{"formula": "InSbTeSe", "sg": "Ima2", "xc": "r²SCAN", "ΔE_f [eV atom⁻¹]": -0.15}
{"formula": "ordered AlTa₀.₅Nb₀.₅O₄", "sg": "P2", "xc": "r²SCAN", "ΔE_f [eV atom⁻¹]": -3.19}
{"formula": "NiZnN₂Cl₂", "sg": "Amm2", "xc": "LDA", "remark": "doubtful: it includes the strain energy of another functional's geometry", "ΔE_f [eV atom⁻¹]": 0.06}
{"formula": "Au₂Cl₃", "sg": "R3̄c", "xc": "PBE+D3(BJ)", "remark": "doubtful: it includes the strain energy of another functional's geometry", "ΔE_f [eV atom⁻¹]": -0.06}
{"formula": "Ni3In2", "sg": "R-3m", "xc": "PET-OMat-S (machine-learned potential)", "ΔE_f [eV atom⁻¹]": -0.13}
{"formula": "Na₃H₆NbO₇", "sg": "R3", "xc": "PBE", "ΔE_f [eV atom⁻¹]": -1.61}
{"formula": "SiSSe", "sg": "P3m1", "xc": "PBE+D3(BJ)", "ΔE_f [eV atom⁻¹]": -0.51}
{"formula": "cubic AlBiO₃", "xc": "r²SCAN", "ΔE_f [eV atom⁻¹]": -2.19}
{"formula": "VSnS₃Se", "sg": "P3m1", "xc": "r2SCAN+rVV10", "remark": "doubtful: it includes the strain energy of another functional's geometry", "ΔE_f [eV atom⁻¹]": -0.69}
{"formula": "In2PAs", "sg": "R3m", "xc": "SevenNet-0+D3(BJ) (machine-learned potential)", "ΔE_f [eV atom⁻¹]": -0.17}
{"formula": "HfPtVTe₆", "sg": "P3m1", "xc": "PBE+D3(BJ)", "ΔE_f [eV atom⁻¹]": -0.48}
{"formula": "Ba2CuS3", "sg": "P-6", "xc": "PBEsol", "ΔE_f [eV atom⁻¹]": -1.07}
{"formula": "Lu₂NAs", "sg": "P3m1", "xc": "PBEsol", "remark": "doubtful", "ΔE_f [eV atom⁻¹]": -1.13}
{"formula": "W2S3Se", "sg": "P-6m2", "case": "P-6m2 order with 15% unlike pairs", "xc": "PBE+D3(BJ)", "ΔE_f [eV atom⁻¹]": -0.84}
{"formula": "IrRhAl₂", "sg": "P4/mmm", "xc": "PBE", "ΔE_f [eV atom⁻¹]": -1.01}
{"formula": "Zr₅C₂N₃", "sg": "I4/mmm", "xc": "revTPSS", "remark": "doubtful: it includes the strain energy of another functional's geometry", "ΔE_f [eV atom⁻¹]": -1.56}
{"formula": "In₃Ga₂AlP₆", "sg": "Cm", "xc": "r2SCAN+D3(BJ)", "remark": "doubtful: it includes the strain energy of another functional's geometry", "ΔE_f [eV atom⁻¹]": -0.44}
{"formula": "FeIr₂Sn₃", "sg": "Cmmm", "xc": "AM05", "ΔE_f [eV atom⁻¹]": -0.14}
{"formula": "Ge₃TiO₈", "sg": "C2/m", "xc": "PBE", "ΔE_f [eV atom⁻¹]": -1.95}
{"formula": "PtNi₂", "sg": "C2/m", "xc": "PBEsol", "remark": "doubtful: it includes the strain energy of another functional's geometry", "ΔE_f [eV atom⁻¹]": -0.02}
{"formula": "ordered RuCl₂.₅Br₀.₅", "sg": "Amm2", "xc": "LDA", "remark": "doubtful: it includes the strain energy of another functional's geometry", "ΔE_f [eV atom⁻¹]": -0.75}
{"formula": "FeNi₂", "sg": "Cmcm", "xc": "PBE", "ΔE_f [eV atom⁻¹]": -0.06}
{"formula": "Ge₁₁C", "sg": "Cm", "xc": "PBEsol", "remark": "doubtful: it includes the strain energy of another functional's geometry", "ΔE_f [eV atom⁻¹]": 0.21}
{"formula": "HfSnSe₄", "sg": "P2/m", "xc": "PET-OMat-S (machine-learned potential)", "remark": "doubtful: it includes the strain energy of another functional's geometry", "ΔE_f [eV atom⁻¹]": -0.78}
{"formula": "Ba₂SiN₂Cl₂", "sg": "C2/m", "xc": "PBE", "ΔE_f [eV atom⁻¹]": -1.39}
{"formula": "ordered W₀.₅Mo₀.₅SSe", "sg": "P6̄m2", "xc": "PBEsol", "remark": "doubtful: it includes the strain energy of another functional's geometry", "ΔE_f [eV atom⁻¹]": -0.76}
{"formula": "Mo₂CrB₂", "sg": "P4/mbm", "xc": "PBE", "ΔE_f [eV atom⁻¹]": -0.46}
{"formula": "TbCoAgB₂", "sg": "I4̄m2", "xc": "PET-OMat-S (machine-learned potential)", "ΔE_f [eV atom⁻¹]": -0.06}
{"formula": "ordered Ga₀.₇₅In₀.₂₅Sb", "sg": "P3m1", "xc": "r²SCAN", "ΔE_f [eV atom⁻¹]": -0.20}
{"formula": "PbCdSeTe", "sg": "R3m", "xc": "rVV10", "ΔE_f [eV atom⁻¹]": -0.22}
{"formula": "MoN", "sg": "P6₃mc", "xc": "vdW-DF", "ΔE_f [eV atom⁻¹]": -0.38, "lab value": "MoN (phase not stated): formation enthalpy = -17 kcal/mol"}
{"formula": "TiAg", "sg": "Pm3̄m", "xc": "PW91", "ΔE_f [eV atom⁻¹]": 0.11, "lab value": "TiAg (P4/nmm): formation enthalpy = -3.199 kJ/mol (powder, direct synthesis calorimetry)"}